Computed values

1. wurtzite InP (P6₃mc): LDA volume per atom 24.9 A^3/atom [experimental value: InP (F-43m): volume 25.27 Å³/atom (diffraction)]